{"formula": "cubic scandium(III) nitride", "xc": "LAK", "volume [Å³/atom]": 11.7, "measured": "volume 11.39 Å³/atom (diffraction)"}
{"formula": "Mn2GeMoO7", "sg": "Cm", "case": "-2% biaxial strain in the (001) plane", "xc": "PBEsol", "magnetic moment [μB/atom]": 0.91}
{"formula": "EuIn2Al2", "sg": "Imm2, no. 44", "xc": "PET-OMat-S (machine-learned potential)", "formation energy [eV/atom]": -0.24}
{"formula": "titanium(I) fluoride", "sg": "F-43m, no. 216", "case": "10 GPa", "xc": "r2SCAN", "remark": "doubtful: it includes the strain energy of another functional's geometry", "enthalpy relative to the P42/mmc structure [meV/atom]": 312.8}